Task: estimate the LDA result for In4AlN2Sb3 [R3m].
Answer: volume 24 Å³/atom

Task: estimate the PET-OMat-S (machine-learned potential) result for CuHg2GaS4 [I-4].
Answer: volume 23 Å³/atom

Q: What does SCAN+rVV10 give for Na6OS2 [P-3m1]?
A: The volume is 18 Å³/atom.

Task: estimate the HSE06 result for MnNi3 [R-3m].
Answer: volume 12 Å³/atom
In the lab, MnNi3 (Pm-3m) shows a volume of 11.60 Å³/atom (diffraction).

Task: estimate the PET-MAD-S 1.6 (machine-learned potential) result for K2HgSiSe4 [I-42m] (-1.2% uniaxial strain along [001]).
Answer: volume 27 Å³/atom

Q: What does LDA give for HPbSeCl [C2/m]?
A: The volume is 22 Å³/atom.

Q: What does LDA give for CdPtNiPb [F-43m]?
A: The volume is 17 Å³/atom.

Q: What does PET-OMAD-S (machine-learned potential) give for In2AlAs3 [P3m1]?
A: The volume is 26 Å³/atom.

Q: What does PET-OMat-S (machine-learned potential) give for NaO [Cmce]?
A: The volume is 13 Å³/atom.
Measurements on NaO (P-62m) find a volume of 12.40 Å³/atom (diffraction).

Q: What does PBEsol give for KNaZn2P2 [P-3m1]?
A: The volume is 22 Å³/atom.

Q: What does r2SCAN give for Cs2SeCl4Br2 [I4/mmm] (+1.5% biaxial strain in the (001) plane)?
A: The volume is 33 Å³/atom.

Task: estimate the PET-OMAD-S (machine-learned potential) result for wurtzite boron phosphide (-3% biaxial strain in the (0001) plane).
Answer: volume 11 Å³/atom
Measurements on unstrained BP (F-43m) find a volume of 11.68 Å³/atom (diffraction).

Q: What does SG4 give for K2Te (potassium telluride) [P4/nmm]?
A: The volume is 41 Å³/atom.
In the lab, K2Te (Fm-3m) shows a volume of 46.50 Å³/atom (diffraction).

Q: What does PBEsol give for GdScO2 [R-3m] (at 8 GPa)?
A: The volume is 16 Å³/atom.

Q: What does HSE03 give for CaPdGa2Ge [I4mm]?
A: The volume is 19 Å³/atom.

Q: What does LDA give for SrZn2SnGe [I4mm]?
A: The volume is 21 Å³/atom.